Simulation summary

PBE+D3(BJ) predicts that antifluorite Li₂Se [Fm3̄m] (biaxially strained by +2% in the (111) plane, cell otherwise fixed) has a calculated bandgap of 2.89 eV.
HSE06+D3(BJ) predicts that rock-salt CsCl [Fm3̄m] has a calculated bandgap of 6.31 eV. When CsCl (Pm-3m) is measured, the band gap is 8.3 eV.
HSEsol gives rutile-type MgH₂ a calculated bandgap of 4.61 eV.
revTPSS gives w-InN a calculated bandgap of 0.00 eV. Experiment gives it a band gap of 0.7 eV (wurtzite, 298 K, approximate).
r2SCAN meta-GGA gives cubic CdAl₂S₄ [Fd3̄m] (constrained to the ZnAl₂S₄ lattice) a calculated bandgap of 3.03 eV. In experiments on unstrained CdAl2S4 (I-4), the band gap is 3.94 eV (single crystal, 85 K, transmittance and reflectance).
optB86b-vdW predicts that B1 SrS (uniaxial strain ε = -1% along [001]) has a calculated bandgap of 2.37 eV. In the lab, unstrained SrS (rock salt, Fm-3m) shows a band gap of 4.3 eV (indirect).
DFT (PBEsol) predicts that monoclinic CuLaO₂ [C2/m] has a calculated bandgap of 2.41 eV.
GW (G₀W₀@PBE) predicts that trigonal SiC [P3m1] (under biaxial strain of -1.5% in the (0001) plane) has a calculated bandgap of 1.06 eV. Experiment gives unstrained SiC (α (wurtzite), P63mc) a band gap of 3.3 eV (indirect).